Computed values

| crystal | symmetry | case | functional | remark | result | measured |
|---|---|---|---|---|---|---|
| monoclinic Sr2CN2BrI | Cm, #8 | - | PET-MAD-S 1.6 (machine-learned potential) | - | lowest q = 0 optical phonon frequency ν_opt (minus sign if imaginary) 62.16 cm⁻¹ | - |
| cubic Nb3TiC4 | Pm-3m, #221 | cell parameters taken from Nb3CrC4 | WC | - | electronic DOS in a window of about ±0.2 eV centered on the Fermi energy 0.332 states/eV per atom | - |
| cubic AuCrZr2 | Fm-3m, #225 | cell parameters taken from Zr2MoAu | HSE12s | - | electronic DOS in a window of about ±0.2 eV centered on the Fermi energy 0.660 states/eV per atom; spin polarization around the Fermi energy -17.33 %; largest local magnetic moment (spin contribution) 4.130 Bohr magnetons | - |
| tetragonal Li2KCsS2 | P4mm, #99 | cell parameters taken from CsKLi2Se2 | DFT-HSE06 | - | calculated band gap 3.16 eV | - |
| monoclinic Zr3Cd2O8 | C2/m, #12 | - | DFT-HSE06 | - | calculated band gap 4.81 eV | - |
| monoclinic SnBrI3 | P2_1, #4 | at 1 gigapascals | HSE06+D3(BJ) | - | lowest q = 0 optical phonon frequency ν_opt (minus sign if imaginary) 13.93 cm⁻¹ | - |
| orthorhombic MoSbAs | Cmc2_1, #36 | - | PET-MAD-S 1.6 (machine-learned potential) | without LO-TO splitting | top zone-centre optical mode 262 cm⁻¹ | - |
| cubic BiBa3O | Pm-3m, #221 | - | DFT (LDA) | - | volume per atom 30.4 Å^3/atom | - |
| monoclinic KHO | P2_1, #4 | - | DFT-PBEsol | doubtful: it relaxed to a cell whose proportions differ from the given one's by over 8% | one-third of the trace of the high-frequency dielectric tensor 2.566; directionally averaged long-wavelength refractive index 1.602 | KHO (P21/m): refractive index 1.486 (at 589 nm, least principal value) |
| tetragonal Pb5S2Se3 | I4/mmm, #139 | +1.5% biaxial strain parallel to (001) | mBEEF | - | elastic strain energy 4.509 meV per atom; ⟨σ∥⟩ (tension positive) 1.746 GPa | - |
| cubic RhPdYMg | F-43m, #216 | - | DFT-PBEsol | - | formation energy -0.70 eV/atom | - |
| tetragonal SnSi5 | I-4m2, #119 | at 3 gigapascals | DFT-r2SCAN | - | volume per atom 21.5 Å^3/atom | - |
| B19 AuTi | - | - | DFT (LDA) | - | volume per atom 15.8 Å^3/atom | AuTi (Pm-3m): volume 17.23 Å³/atom (diffraction) |
| rhombohedral Al3GaBAs5 | R3m, #160 | -0.75% biaxial strain parallel to (0001) | DFT-r2SCAN | - | elastic strain energy 1.322 meV per atom; ⟨σ∥⟩ (tension positive) -1.356 GPa | - |
| tetragonal GaLaLi2O4 | I-42m, #121 | - | DFT-HSE06 | without LO-TO splitting | top zone-centre optical mode 635 cm⁻¹ | - |
| Sr2Li2MgO2Se2 | I4/mmm | - | DFT-HSE06 | - | calculated minimum direct band gap 4.082 eV | - |
| hexagonal NbTa5N6 | P-62m, #189 | - | DFT-HSE06 | - | volume per atom 10.5 Å^3/atom | - |
| tetragonal PtWZr6 | I4/mmm, #139 | at 4.5 gigapascals | optPBE-vdW | - | electronic DOS in a window of about ±0.2 eV centered on the Fermi energy 1.106 states/eV per atom | - |
| monoclinic Al2Ga2Ca2Se7S | Pm, #6 | - | DFT-r2SCAN | - | formation energy -1.26 eV/atom | - |
| YHBrI | P63mc | at 2 GPa | HSE06+D3 | - | calculated band gap 3.98 eV | - |
| monoclinic AuFe2C | C2/m, #12 | - | PBEsol+DMFT | - | largest local d moment surviving at long times in the paramagnet 1.284 Bohr magnetons; highest instantaneous on-site magnetic moment of the d electrons 2.079 Bohr magnetons; quasi-particle mass in units of the bare band mass 3.201 | - |
| orthorhombic VCr3CN | Imm2, #44 | - | MACE-MPA-0 (machine-learned potential) | - | formation energy -0.27 eV/atom | - |
| tetragonal Al2BaTe4 | I422, #97 | - | B1WC | - | calculated minimum direct band gap 2.591 eV | - |
| orthorhombic CsHO | Cmc2_1, #36 | - | r²SCAN+D3(BJ)+SOC | - | calculated band gap 4.50 eV | - |